Computed values

DFT-HSE06 predicts that the point defect v_Cu in stannite CuZn2InS4 has an ε(0/-) − E_v of 0.13 eV and an E_c − ε(0/-) of 1.91 eV.
r2SCAN with HSE06 band edges predicts that the point defect Mg_Al in Ru3Al2Si3 (P-1, #2) (2i site at (0.05, 0.64, 0.27), under the growth conditions most favorable for the defect) has an energy of formation for net charge 0 with the electron chemical potential at the VBM of -0.07 eV and an energy of formation for net charge -1 with the electron chemical potential at the VBM of -0.07 eV.
r2SCAN with HSE06 band edges predicts that the point defect In_Ge in FeSi-type RuGe (growth conditions most conducive to defect formation) has a formation energy for E_F in the middle of the band gap of 0.81 eV.
r2SCAN with HSE06 band edges gives the point defect N_Se in BiCoSe (P213, #198) (growth conditions most conducive to defect formation) a formation energy for E_F in the middle of the band gap of 3.79 eV.
DFT-r2SCAN predicts that the (001) facet of ZrFeSi (Pnma, #62) (top layer Zr, then Si) has a Zr surface-atom displacement along the outward normal, referenced to the slab center of -0.06 angstrom.
r2SCAN+rVV10 with HSE06 band edges predicts that interstitial H in Mg4ZnSe5 (R3m) (in the growth that favours it most) has an energy of formation for net charge +1 with the electron chemical potential at the VBM of 0.59 eV, an energy of formation for net charge 0 with the electron chemical potential at the VBM of 2.71 eV and an energy of formation for net charge -1 with the electron chemical potential at the VBM of 3.79 eV.
r2SCAN with HSE06 band edges predicts that Mg on Cu's site in LaCuOS (P4/nmm) (in the growth that favours it most) (remark: further charges may be stable) has an energy of formation for net charge +1 with the electron chemical potential at the VBM of 0.49 eV and an energy of formation for net charge -1 with the electron chemical potential at the VBM of 5.50 eV.
When TaVO5 (Pnma) is measured, the volume is 16.19 Å³/atom (diffraction). DFT-r2SCAN gives TaVO5 (P4/n, #85) an average volume per atom of 13.0 A^3/atom.
r2SCAN with HSE06 band edges predicts that the point defect v_Si in MgSiAsP (I212121, #24) (remark: further charges may be stable) has an emission linewidth at 300 K for electron capture by the +1 charge state of 0.44 eV.
DFT-HSE06 predicts that the point defect Cl_S in RbDyS2 (R-3m, #166) (remark: 4f levels left out) has an ε(+/0) − E_v of 3.13 eV and an E_c − ε(+/0) of 0.06 eV.
r2SCAN+U+rVV10 predicts that FeVCl6 (C2/c, #15) has an energy above the hull (EAH) of 0.0 meV atom⁻¹ and a D_calc of 2.87 g cm⁻³.
r2SCAN with HSE06 band edges gives the point defect W_Sb in K2AgSb3O9 (Pn-3, #201) (remark: further charges may be stable) an ε(+/0) − E_v of 2.28 eV and an E_c − ε(+/0) of 0.64 eV.